crystal	space group	case	method	remark	result	lab value
ZrIrSn	P-62c	-	optB88-vdW	-	lattice constant a 7.387 Å; lattice constant c 7.403 Å	a = 7.321, c = 7.322 Å (single crystal, single-crystal X-ray diffraction)
Ba2GdInTe5	Cmc21	on the r2SCAN+rVV10 structure	HSE06	-	calculated band gap 1.39 eV	-
tetragonal Au2Er	No. 139	-	vdW-DF-cx	-	volume 19.8 Å³ per atom	volume 19.94 Å³/atom (diffraction)
cubic Ga5Y3O12	No. 230	-	r2SCAN+D4	-	bulk modulus 179 GPa	bulk modulus 175 GPa (garnet, single crystal, from measured elastic constants, Brillouin scattering)
Li(H2SeO3)(HSeO3)	Pc	-	PBE	-	calculated band gap 4.29 eV	optical gap 4.9 eV (single crystal, 298 K, approximate value, optical absorption edge)
γ′-Ni3Al	Pm-3m	-	vdW-DF-cx	-	elastic constant C33 268 GPa; elastic constant C44 141 GPa; elastic constant C66 141 GPa	C44 125 GPa (L1_2, single crystal, 298 K)
alunite (KAl3S2O14H6)	-	-	B3LYP	-	calculated least direct gap 8.29 eV	-
monoclinic FeTe2O5Br	No. 14	-	r2SCAN+D3	-	energy of formation -1.17 eV per atom	-
C14 Laves phase Mn2Hf	-	-	PBE	-	lattice constant a 4.894 Å; lattice constant c 8.153 Å	a = 4.995, c = 8.213 Å (MgZn2 type, X-ray powder diffraction)
MnSO4	Cmcm	-	LAK	-	energy of formation -1.81 eV per atom	formation enthalpy -254.6 kcal/mol (298 K, evaluated from literature data)
monoclinic GeP	-	on the r2SCAN+rVV10 structure	diffusion Monte Carlo	-	cohesive energy 3.54 eV per atom	-
USi2	I41/amd	-	r2SCAN	-	energy of formation -0.42 eV per atom	formation enthalpy -128.1 kJ/mol (tellurium reaction calorimetry)
rock-salt LaSe	Fm-3m	-	vdW-DF2	-	lattice constant a 6.284 Å	a = 6.06 Å (rock-salt)
rock-salt MnO	-	on the r2SCAN+U structure	r2SCAN0	-	calculated least direct gap 4.83 eV	-
monazite-type CrSrO4	-	-	LDA	-	energy of formation -2.68 eV per atom	formation enthalpy -1435 kJ/mol (monoclinic)
orthoferrite FeTmO3	-	-	HSE06	-	lattice constant a 5.541 Å; lattice constant b 7.566 Å; lattice constant c 5.205 Å	a = 5.576, b = 7.584, c = 5.251 Å (diffraction, on the paper's own axes)
tetragonal Cd12Ge17B8O58	No. 81	-	PBE0	-	energy of formation -1.77 eV per atom	-
perovskite ScNdO3	-	on the r2SCAN structure	DD-r2SCANH	4f levels left out	calculated least direct gap 7.02 eV	ScNdO3 (Pnma): band gap 5.52 eV (film, ellipsometry)
Bi4GeTe7	P-3m1	-	rVV10	-	energy of formation -0.20 eV per atom	formation enthalpy -191 kJ/mol (quantitative DTA)
chalcopyrite ZnGeP2	-	on the r2SCAN structure	G0W0 from r2SCAN	-	calculated least direct gap 2.15 eV	smallest direct gap 2.34 eV (300 K, reflectance spectra)
CrB-type YSi	No. 63	-	PBE+D3	-	volume 21.0 Å³ per atom	-
cubic perovskite BaLiF3	-	-	B3LYP	of the electrons alone, at long wavelengths	refractive index 1.55; birefringence 0.000	refractive index 1.544 (at 632.8 nm)
B1 RbBr	-	-	LAK	-	energy of formation -1.99 eV per atom	formation enthalpy -389.1 kJ/mol, or -2.016 eV/atom (B1, 298 K)
pyrite-type SiAs2	Pa-3	-	BLYP	-	volume 20.6 Å³ per atom	volume 18.21 Å³/atom (diffraction)